Simulation summary

According to rigid-ion Morse (force field), GeSiO4 [Cmmm] (on the lattice of SnSiO4) (remark: without LO-TO splitting) has a highest zone-center phonon frequency of 845 cm⁻¹.

According to rev-vdW-DF2, TaWS<sub>4</sub> [P-6m2, no. 187] has a density of states within about 0.2 eV of the Fermi level of 0.395 states/eV per atom.

At the PET-MAD-S 1.6 (machine-learned potential) level, 2H-SiC [P63mc] (-1.2% uniaxial strain along [1-100]) shows a volume of 10.3 Å³ per atom. In the lab, unstrained SiC (P63mc) shows a volume of 10.34 Å³/atom (diffraction).

At the PBE level, ordered SnS<sub>0.5</sub>Se<sub>0.5</sub> [R-3m, no. 166] shows a formation energy of -0.41 eV per atom.

According to MS2, Co<sub>2</sub>NiGe<sub>6</sub> [P-3m1, no. 164] (on the lattice of Co2NiSi6) has a density of states within about 0.2 eV of the Fermi level of 0.234 states/eV per atom.

At the BLYP level, HfZr<sub>2</sub>TaN<sub>4</sub> [P4mm, no. 99] shows a density of states within about 0.2 eV of the Fermi level of 0.349 states/eV per atom.

According to PET-OMAD-S (machine-learned potential), Ta2Nb3P5 [R-3m] has an elastic constant C44 of 110.5 GPa, a Poisson's ratio (Hill average) of 0.329, a longitudinal speed of sound in a polycrystal of 5.659 km/s, a transverse speed of sound in a polycrystal of 2.860 km/s and an elastic Debye temperature of 378.9 K.

At the PBE level, MoVS<sub>4</sub> [P-6m2, no. 187] (on the lattice of MoVSe4) shows a calculated band gap of 0.00 eV.

At the MACE-MPA-0 (machine-learned potential) level, ordered InP<sub>0.25</sub>As<sub>0.25</sub>Sb<sub>0.5</sub> [Cm, no. 8] (+3% biaxial strain in the (001) plane) shows an energy relative to the unstrained cell of 10.71 meV/atom and a mean in-plane stress, positive in tension of 1.763 GPa.

According to r2SCAN, rock-salt TlBr [Fm-3m] (remark: without LO-TO splitting) has a highest zone-center phonon frequency of 56 cm⁻¹. In the lab, TlBr (CsCl type, Pm-3m) shows a zone-centre TO phonon of 45.2 cm⁻¹ (4 K).

At the r2SCAN level, Hf<sub>2</sub>VN<sub>3</sub> [I4/mmm, no. 139] (on the lattice of Hf2ZrN3) shows a net magnetic moment of 0.40 μB per atom.

At the r2SCAN level, ScAlN2 [C2/m] shows a mean electronic relative permittivity of 7.088.

At the GLLB-SC level, InZnSiN3 [Cc] (-1.2% biaxial strain in the (001) plane) shows a calculated band gap of 2.85 eV.

At the LAK level, KNaTaNbO6 [Pmmm] shows a calculated smallest direct gap of 2.510 eV.

At the GW (G₀W₀@PBEsol) level, ordered In<sub>0.5</sub>Al<sub>0.5</sub>P [P-4m2, no. 115] (+2% uniaxial strain along [001], other dimensions held) shows a calculated smallest direct gap of 2.293 eV. When In0.5Al0.5P (zincblende random alloy, F-43m) is measured, the smallest direct gap is 2.6 eV (film, low-temperature optical absorption).

According to HSEsol, InSbNi2O6 [R3] (+2% biaxial strain in the (0001) plane) has a calculated smallest direct gap of 2.507 eV and a largest spin moment on one atom of 1.685 μB. Experimentally, InSbNi2O6 (R3) has an ordered moment of 1.89 μB (for Ni, at 1.7 K, by neutron diffraction, on a powder).

At the PET-OMat-S (machine-learned potential) level, ceria (CeO<sub>2</sub>) [Fm-3m, no. 225] shows a longitudinal speed of sound in a polycrystal of 6.187 km/s, a transverse speed of sound in a polycrystal of 3.181 km/s and an elastic Debye temperature of 444.4 K. When it is measured, the longitudinal speed of sound is 6.357 km/s (cubic fluorite, ceramic, ultrasonic time of flight in Paris-Edinburgh press), the transverse speed of sound is 3.39 km/s (cubic fluorite, ceramic, ultrasonic time of flight in Paris-Edinburgh press) and the Debye temperature is 455 K (polycrystal, calorimetric, T^3 term of the heat capacity below 10 K).

According to PBE, Ta<sub>2</sub>Se<sub>5</sub> [Cmmm, no. 65] has a volume of 28.8 Å³ per atom.

At the optB88-vdW level, Sn<sub>2</sub>TiSe<sub>3</sub>Te<sub>3</sub> [P3m1, no. 156] shows a formation energy of -0.41 eV per atom.

At the LDA level, Hf<sub>5</sub>Nb<sub>3</sub> [Pm, no. 6] (at 15 GPa) shows a volume of 17.7 Å³ per atom.

According to PBEsol, MnHg2Ga2 [Fmmm] (-3.6% biaxial strain in the (001) plane, other dimensions held) (remark: not the ground state) has a mean distance to the nearest neighbour of 2.440 Å, a shortest distance from Hg to its first shell of neighbours of 2.634 Å and a longest distance from Hg to its first shell of neighbours of 2.869 Å.

According to PBE, CoRuCu [I4mm, no. 107] has a density of 10.10 g/cm³, a mean distance to the nearest neighbour of 2.503 Å, a lattice constant a of 2.617 Å, a lattice constant c of 10.73 Å and a mean distance from the Ru site to its 12 nearest neighbours of 2.593 Å.

At the PBEsol level, ordered RuCoZnSi<sub>0.5</sub>Ge<sub>0.5</sub> [P-4m2, no. 115] (+2.25% shear strain between [100] and [001]) shows an energy relative to the unstrained cell of 1.751 meV/atom and a shear stress of 2.133 GPa.

At the PBE+U level, Ag<sub>5</sub>FeF<sub>8</sub> [R-3m, no. 166] shows a largest spin moment on one atom of 4.410 μB.

At the HSE06@PBE level, Ga2PAs [Pmn21] shows a calculated smallest direct gap of 1.894 eV. As measured, GaP0.5As0.5 (alloy, F-43m) has a smallest direct gap of 2.04 eV (polycrystal, 1e+17 carriers per cm³, 300 K, electroreflectance).

At the PBE level, Heusler MnNi<sub>2</sub>Sn [Fm-3m, no. 225] shows an elastic constant C12 of 134.7 GPa, an elastic constant C44 of 82.17 GPa, a largest spin moment on one atom of 3.544 μB and a Poisson's ratio (Hill average) of 0.378.

According to r2SCAN, LaScTiBiO6 [Pm] (remark: doubtful) has a density of states within about 0.2 eV of the Fermi level of 0.037 states/eV per atom.

At the PBE+D3(BJ) level, Ga<sub>3</sub>B<sub>3</sub>N<sub>5</sub>As [P3m1, no. 156] (-0.8% biaxial strain in the (0001) plane) shows a lattice constant a of 2.779 Å, a lattice constant c of 17.59 Å, a density of 5.458 g/cm³, a mean distance to the nearest neighbour of 1.746 Å, a shortest distance from As to its first shell of neighbours of 2.449 Å and a longest distance from As to its first shell of neighbours of 2.449 Å.

At the PBEsol level, PbGeC<sub>2</sub> [P3m1, no. 156] shows a bulk modulus of 130 GPa.

According to PBE, Fe2Co3Pt3 [P-4m2] has a density of states within about 0.2 eV of the Fermi level of 0.826 states/eV per atom, a spin polarisation near the Fermi level of -54.16 % and a largest spin moment on one atom of 3.003 μB.

At the PBE level, SSi<sub>3</sub>O<sub>8</sub> [C2, no. 5] shows a mean electron effective mass of 1.60 electron masses.

According to HSEsol, GeBi<sub>3</sub>SbS<sub>7</sub> [P3m1, no. 156] has a calculated band gap of 0.94 eV.